First-principles data

When Tl on the Cs site (Tl_Cs) in Cs2SrF4 (No. 139) (1 in 10) is calculated with DFT-PBEsol, the theoretical largest eigenvalue gap in the neighborhood of the Fermi level is 5.140 eV and the theoretical energy gap between occupied and unoccupied states is 5.140 eV. We ran HSE03 on Sn on the Y site (Sn_Y) (site 1 of 2) in cubic Y2O3 (1 in 16) and found that its theoretical largest eigenvalue gap in the neighborhood of the Fermi level is 3.218 eV, its theoretical energy gap between occupied and unoccupied states is 0.559 eV, its total spin magnetic moment of the cell is 1 Bohr magnetons and its largest local magnetic moment (spin contribution) is 0.248 Bohr magnetons. When undoped Y2O3 (Ia-3) is measured, the band gap is 5.6 eV (approximate). When Rb4HCl2Br (No. 10) is calculated with DFT-PBEsol, the theoretical largest eigenvalue gap in the neighborhood of the Fermi level is 3.454 eV and the theoretical energy gap between occupied and unoccupied states is 3.454 eV. We ran HISS on La substituting for Y in Y3InO6 (R-3) (1 in 12) (remark: doubtful: the cell isn't fully relaxed) and found that its theoretical largest eigenvalue gap in the neighborhood of the Fermi level is 6.070 eV and its theoretical energy gap between occupied and unoccupied states is 6.070 eV. Measurements on Y1.5In0.5O3 (alloy, Ia-3) find a band gap of 4.7 eV (film, UV-vis transmission). We ran HSE03 on Te on the S site (Te_S) in MgSO4 (No. 82) (1 in 4) and found that its theoretical largest eigenvalue gap in the neighborhood of the Fermi level is 5.180 eV and its theoretical energy gap between occupied and unoccupied states is 5.180 eV. We ran r2SCANh on a neutral vacant Sr site (Va_Sr) in Na2SrO2 (No. 164) (45-atom cell) and found that its theoretical largest eigenvalue gap in the neighborhood of the Fermi level is 3.561 eV, its theoretical energy gap between occupied and unoccupied states is 0.278 eV, its total spin magnetic moment of the cell is 2 Bohr magnetons and its largest local magnetic moment (spin contribution) is 0.312 Bohr magnetons. When Fe3Al2Si3 (No. 2) is calculated with B3PW91, the theoretical largest eigenvalue gap in the neighborhood of the Fermi level is 1.326 eV and the theoretical energy gap between occupied and unoccupied states is 1.326 eV. In experiments on it, the band gap is 0.18 eV (polycrystal, Arrhenius plot of resistivity). We ran DFT (LDA) on a neutral Zn vacancy in BeZnS2 (I-42d) (32-atom cell) and found that its theoretical largest eigenvalue gap in the neighborhood of the Fermi level is 2.784 eV and its theoretical energy gap between occupied and unoccupied states is 0.000 eV. We ran DD-r2SCANH on Mg substituting for Na in CsNaPH (P3m1) (1 in 9) and found that its theoretical largest eigenvalue gap in the neighborhood of the Fermi level is 1.013 eV, its theoretical energy gap between occupied and unoccupied states is 0.994 eV and its total spin magnetic moment of the cell is 1 Bohr magnetons. We ran DFT-r2SCAN on a neutral vacant Cl site (Va_Cl) in CsMnBiCl6 (No. 149) (27-atom cell) (remark: doubtful) and found that its theoretical largest eigenvalue gap in the neighborhood of the Fermi level is 1.429 eV and its theoretical energy gap between occupied and unoccupied states is 1.429 eV. When Zn2Mo3O8 (No. 186) is calculated with DFT-HSE06 (remark: doubtful: this method may have relaxed the cell to another structure than the given one), the theoretical largest eigenvalue gap in the neighborhood of the Fermi level is 1.758 eV and the theoretical energy gap between occupied and unoccupied states is 1.758 eV. Experiment gives it a band gap of 1.75 eV (polar hexagonal A2Mo3O8 (kamiokite type), single crystal, optical transmittance). We ran HSE06+D3(BJ) on Sb2STe2 (No. 2) and found that its theoretical largest eigenvalue gap in the neighborhood of the Fermi level is 0.400 eV and its theoretical energy gap between occupied and unoccupied states is 0.400 eV. When a neutral Al vacancy (next to 4 P) in GaAl3P3Sb (P3m1) (32-atom cell) is calculated with DFT-HSE06 (remark: doubtful: the run may have ended in a false, metastable or unconverged electronic or spin state), the theoretical largest eigenvalue gap in the neighborhood of the Fermi level is 0.748 eV, the total spin magnetic moment of the cell is 0.500 Bohr magnetons and the largest local magnetic moment (spin contribution) is 0.094 Bohr magnetons. We ran DFT-HSE06 on Zn on the Al site (Zn_Al) in Cu2TlAlSe4 (No. 82) (1 in 4) and found that its theoretical largest eigenvalue gap in the neighborhood of the Fermi level is 0.617 eV and its theoretical energy gap between occupied and unoccupied states is 0.000 eV. We ran DFT-HSE06 on Ga on the Si site (Ga_Si) in BeSiSb2 (No. 122) (1 in 8) and found that its theoretical largest eigenvalue gap in the neighborhood of the Fermi level is 0.815 eV and its theoretical energy gap between occupied and unoccupied states is 0.000 eV. We ran DFT-HSE06 on Cl substituting for O (site 1 of 4) in LaLuNb2O8 (P2) (1 in 16) (remark: doubtful: the cells may differ in a second way, such as a distortion that only some of them made, so their differences needn't come from the stated change) and found that its theoretical largest eigenvalue gap in the neighborhood of the Fermi level is 3.200 eV and its theoretical energy gap between occupied and unoccupied states is 1.795 eV.